First-principles data

According to TM, cubic perovskite FeLaO3 (remark: doubtful) has an energy relative to the P4/mbm phase of 4.020 meV atom⁻¹.
According to TM, ordered Ti0.75Hf0.25C in Cmmm has an average volume per atom of 10.7 Å3/atom.
At the DFT-r2SCAN level, Mg6SSeTe4 in P3m1 shows an electron effective mass of 0.28 m₀.
At the DFT-PBEsol level, ordered MgSe0.5S0.5 in P-4m2 (-3% strain applied along the [100] axis) (remark: doubtful) shows a hole conductivity effective mass (directional harmonic mean) of 0.565 m₀.
According to DD-r²SCANH, C4H11NO2 in P21/c (pressure: 3 GPa) has a calculated E_gap of 9.27 eV.
At the TM level, GaZn2Ca in R-3m shows a DOS near E_F (about ±0.2 eV) of 0.428 states/eV per atom.
According to DFT-HSE06, Ga3Al2N3As2 in C2 has a shortest Ga–neighbor distance in the first coordination shell of 1.996 angstrom and a maximum distance from Ga to its first-shell neighbors of 2.030 angstrom.
According to DFT-r2SCAN, Ag6In2SnSb in P-6m2 has an average volume per atom of 22.0 Å3/atom.
According to HSE06+D3(BJ), C7H4I2Se in P21/m (remark: doubtful) has a hole conductivity effective mass (directional harmonic mean) of 1.346 m₀.
According to HSE06+BSE, GaCaNO in Pca21 has a RI at 589 nm (incl. excitons) of 2.170.
At the PET-MAD-S 1.6 (machine-learned potential) level, body-centered cubic Ta shows an average volume per atom of 18.1 Å3/atom. Measurements on Ta (Im-3m) find a volume of 18.01 Å³/atom (diffraction).
According to TASK, Bi2CuNaO2Se2 in P-4m2 (remark: doubtful) has a hole conductivity effective mass (directional harmonic mean) of 1.026 m₀.